DFT results

* InOI [Pmmn]: r2SCAN+rVV10, averaged at 300 K mean hole mass 0.96 mₑ
* ThAuSn [Imm2]: phonons alone in PBEsol, at 300 K mean free path of electrons at 300 K 7.8 nm
* Mn₂SnS₄ [Cmmm]: r2SCAN+rVV10 density-of-states mass of the electrons 0.51 mₑ, electron mass in the lightest direction 0.37 mₑ, electron mass in the heaviest direction 0.58 mₑ, electrons' distance to the next band at their edge 1.81 eV, density-of-states mass of the holes 0.91 mₑ, hole mass in the lightest direction 0.33 mₑ
* YSi₃ [I4/mmm]: r2SCAN meta-GGA volume 17.7 Å³/atom
* SrAu₂Zn₃ [P6/mmm], wavelength: 633, thickness: 10: PBEsol, from the optical spectrum plasma energy of the free electrons 6.53 eV
* Th₂SbN₂ [I4/mmm]: GGA-PBE volume 22.8 Å³/atom; vs measured: volume = 22.25 Å³/atom (diffraction)
* anti-K2NiF4-type Ba₄As₂O: r2SCAN+rVV10 lowest optical vibration at Γ -94 cm⁻¹, highest vibration at Γ, with the longitudinal shift 301 cm⁻¹
* YbRhIn₄ [Pmma]: GGA-PBEsol mean linear thermal expansion at 300 K in the full quasi-harmonic approximation by PBEsol 16.8 10⁻⁶/K, share of the other modes' expansion at 300 K that stiffening modes cancel, by PBEsol 0.0 %
* LiCaSb [P4/nmm]: r2SCAN+rVV10 field gradient Vzz at Ca 1.33 10²¹ V/m², asymmetry η of the gradient at Ca 0.00, frequency of ⁴³Ca's highest NQR line 0.28 MHz, quadrupole coupling of ⁴³Ca 1.31 MHz
* rock-salt NaH: the Bethe-Salpeter equation (on r2SCAN's bands) binding energy of the lowest singlet exciton by the Bethe-Salpeter equation 1.366 eV, height of the first bright exciton above the lowest singlet 0.000 meV, total oscillator strength of the first bright exciton 41.52 per nm³, best-polarised oscillator strength of the first bright exciton 41.5 per nm³, height of the lowest singlet exciton above the lowest triplet 545.8 meV
* Li₂MoO₄ [I4̄]: r2SCAN meta-GGA density 3.11 g/cm³, cohesive energy 5.15 eV/atom; vs measured: Li2MoO4 (R-3): density = 3.03 g/cm³ (single crystal)
* La₅As₂O₁₀(N₃) [C2/m]: r2SCAN+rVV10 net moment 0.00 μB/atom